Calculated properties

Task: estimate the DFT-PBEsol result for In$_3$AsSb$_2$ in No. 44.
Answer: average volume per atom 32.4 A^3/atom

Q: What does DSH give for ordered Cs$_{0.5}$Rb$_{0.5}$LiZnO$_2$ in No. 21 (-2% uniaxial strain along [001])?
A: The calculated energy gap is 5.82 eV.

Task: estimate the DFT-PBEsol result for Hf2MnFeRu4 in I4/mmm (on the lattice of Ta2MnFeRu4).
Answer: softest optical mode frequency at q = 0 (negative if unstable) 83.88 cm-1

Task: estimate the HSE12 result for AlPtNb in No. 216.
Answer: conduction-band effective mass 0.15 mₑ

Task: estimate the DFT-r2SCAN result for CdPt$_5$ in No. 65.
Answer: crystal density 19.08 g/cc, mean nearest-neighbour distance 2.781 angstrom, unit cell dimension a 4.003 angstrom, lattice constant b 12.02 angstrom, c lattice constant 3.937 angstrom and mean distance between the cadmium site and the 12 closest atoms 2.823 angstrom

Task: estimate the HISS result for Rh$_4$Ru$_2$Sc$_3$Zr$_3$ in No. 139.
Answer: average volume per atom 16.9 A^3/atom

Task: estimate the DFT-HSE06 result for MoNbW$_8$ in No. 2 (-4.5% biaxial strain in the (001) plane).
Answer: calculated energy gap 0.00 eV

Task: estimate the r2SCAN+rVV10 result for Pb$_3$SrS$_4$ in No. 166 (+0.5% uniaxial strain along [1-100]).
Answer: elastic strain energy 0.135 meV atom⁻¹ and tension-positive uniaxial stress 0.327 GPa

Q: What does r2SCAN+SOC give for GaCdF$_6$ in No. 148?
A: The formation energy is -2.26 eV atom⁻¹.

Q: What does DFT-r2SCAN give for Cd4Zn3S5Te2 in R3m (+1% biaxial strain in the (0001) plane)?
A: The softest optical mode frequency at q = 0 (negative if unstable) is 18.30 cm-1.

Q: What does MACE-MPA-0 (machine-learned potential) give for ScIn2AlN4 in I-4?
A: The average volume per atom is 14.2 A^3/atom.

Task: estimate the DFT-HSE06 result for ordered Cu$_2$SnSTe$_{1.5}$Se$_{0.5}$ in No. 1.
Answer: calculated energy gap 0.53 eV

Task: estimate the DFT-r2SCAN result for SnZnNa$_2$Se$_3$S in No. 8.
Answer: maximum zone-centre vibrational frequency of the computational cell 319.6 cm-1 and mixing energy relative to Na$_2$ZnSnS$_4$ and Na$_2$ZnSnSe$_4$ in the I$\bar{4}$2m structure 2.018 meV atom⁻¹

Task: estimate the SG4 result for Tl$_2$CuAgS$_4$ in No. 121 (+3.6% biaxial strain in the (001) plane) (remark: without LO-TO splitting).
Answer: highest optical phonon frequency at Γ 281 cm-1

Task: estimate the PET-OMat-S (machine-learned potential) result for MoRuSi$_4$C$_6$ in No. 156.
Answer: formation energy 0.12 eV atom⁻¹

Q: What does DFT-r2SCAN give for Hg$_3$SSe$_2$ in No. 44 (remark: without LO-TO splitting)?
A: The highest optical phonon frequency at Γ is 245 cm-1.

Task: estimate the r2SCAN+D3(BJ) result for bcc SeF6 in Im-3m (remark: doubtful: two programs disagree under rev-vdW-DF2).
Answer: average volume per atom 15.0 A^3/atom

Q: What does DFT-HSE06 give for Zr$_2$TaSiC$_4$ in No. 156 (at 4.5 GPa)?
A: The average volume per atom is 13.8 A^3/atom.

Task: estimate the DFT-PBEsol result for TaZrMg in No. 67 (remark: without LO-TO splitting).
Answer: highest optical phonon frequency at Γ 243 cm-1

Task: estimate the DFT-HSE06 result for CuRh$_4$ in No. 87.
Answer: average volume per atom 13.2 A^3/atom

Q: What does AM05 give for Ba2AgAuO4 in C2/m (+2.25% shear strain between [100] and [001])?
A: The calculated lowest direct bandgap is 1.096 eV.

Task: estimate the DFT-r2SCAN result for PdBa$_2$ in No. 139 (on the lattice of Sr2Pd).
Answer: density of states within about 0.2 eV of the Fermi energy 0.822 states/eV per atom and Fermi velocity averaged over the Fermi surface 3.443 10⁵ m/s

Q: What does DFT (LDA) give for CdZn2SSe2 in Imm2?
A: The calculated energy gap is 0.76 eV.

Q: What does PET-OMat-S (machine-learned potential) give for Pd$_5$TiP in No. 123?
A: The C$_{44}$ is 59.87 GPa, the ν$_{VRH}$ is 0.342, the longitudinal wave speed c$_L$ in a polycrystal is 5.052 km s⁻¹, the aggregate shear-wave velocity V$_S$ is 2.475 km s⁻¹ and the Debye temperature from elastic constants is 334.0 K.

Task: estimate the HISS result for Pb$_3$PtLa$_2$ in No. 44.
Answer: average volume per atom 30.1 A^3/atom

Task: estimate the DFT-HSE06 result for YCaC$_4$ in No. 65 (+2% uniaxial strain along [001]).
Answer: calculated energy gap 0.00 eV

Task: estimate the DFT-PBEsol result for ordered Al$_{1.5}$In$_{0.5}$SbBi in No. 42.
Answer: average volume per atom 31.8 A^3/atom

Q: What does DFT-PBEsol give for ordered Hg$_{0.5}$Cd$_{0.5}$Se in No. 8 (remark: without LO-TO splitting)?
A: The highest optical phonon frequency at Γ is 185 cm-1.

Q: What does DFT-PBEsol give for LiKSe in No. 129?
A: The average volume per atom is 23.8 A^3/atom.
Measurements on it find a volume of 24.62 Å³/atom (diffraction).

Task: estimate the DFT-r2SCAN result for ordered CdGeAs$_{0.5}$P$_{1.5}$ in No. 5.
Answer: average nearest-neighbor distance around P (CN = 4) 2.455 angstrom and average nearest-neighbor distance around As (CN = 4) 2.534 angstrom

Q: What does DFT-PBEsol give for Ta2NbC2Si in I4mm?
A: The softest optical mode frequency at q = 0 (negative if unstable) is 87.74 cm-1.

Q: What does DFT-r2SCAN give for TaTlSr$_2$O$_6$ in No. 225?
A: The calculated lowest direct bandgap is 3.653 eV.